O4 Rb1 Sc1 Ti1 in P$\bar{1}$, #2 by r2SCAN+rVV10 → energy of formation -3.25 eV per atom
Al1 Li3 S3 in C222$_{1}$, #20 by r2SCAN+rVV10 → volume 17.7 Å³ per atom
NbMoCl8 in C2 by r2SCAN+rVV10 → largest atomic moment 0.62 μB, magnetisation 0.00 T
F6 Rb1 Ta1 in R$\bar{3}$, #148 by r2SCAN → density 4.87 g/cm³, cohesive energy 5.27 eV/atom
O6 Pb1 Sb2 in P$\bar{3}$1m, #162 by r2SCAN+rVV10 → net moment 0.00 μB per atom
Cs1 Mg1 P1 in P4/nmm, #129 by r2SCAN+rVV10 → volume 28.4 Å³ per atom
EuPtSi in P-6m2 by PBE → largest atomic moment 6.65 μB, magnetisation 0.00 T, size of the spin polarisation at Fermi level 0.0 %, lead of parallel spins over the best other order -7 meV per magnetic atom
GdNBr3 in F222 by r2SCAN → density 3.28 g/cm³, energy above competing phases 11 meV/atom, cohesive energy 4.25 eV/atom
Co1 Cu1 S4 in P2$_{1}$/c, #14 by PBE → largest atomic moment 0.40 μB, magnetisation 0.05 T, size of the spin polarisation at Fermi level 53 %, lead of parallel spins over the best other order 4 meV per magnetic atom
F6 Rb2 Zr1 in P$\bar{3}$m1, #164 by r2SCAN → volume 17.2 Å³ per atom [experiment: volume 17.60 Å³/atom (diffraction)]
Al3 F12 H6 Na1 O2 in R$\bar{3}$m, #166, gap: G0W0 by the Bethe-Salpeter equation (on r2SCAN's bands) → binding energy of the lowest singlet exciton by the Bethe-Salpeter equation 1.953 eV, height of the first bright exciton above the lowest singlet 134 meV, separation of the lowest singlet from the first that isn't dark 134 meV, total oscillator strength of the first bright exciton 0.85 per nm³, best-polarised oscillator strength of the first bright exciton 2.5 per nm³, height of the lowest singlet exciton above the lowest triplet 356.7 meV
MnHPO$_{4}$·H$_{2}$O in Ama2, #40 by r2SCAN+U+rVV10 → density 2.90 g/cm³
TiCo6Ge6 in P6/mmm by r2SCAN → density 8.50 g/cm³, energy above competing phases 76 meV/atom, cohesive energy 4.48 eV/atom, states at Fermi level 0.43 per eV per atom
B3 F11 Na2 in C2, #5 by PBE → calculated least direct gap 7.12 eV
Cr5 Cs1 Se8 in C2/m, #12 by PBE → largest atomic moment 2.78 μB, magnetisation 0.00 T, lead of parallel spins over the best other order -17 meV per magnetic atom
C1 Li1 Y2 in P$\bar{3}$m1, #164 by r2SCAN → shear modulus 25 GPa, Young's modulus 61 GPa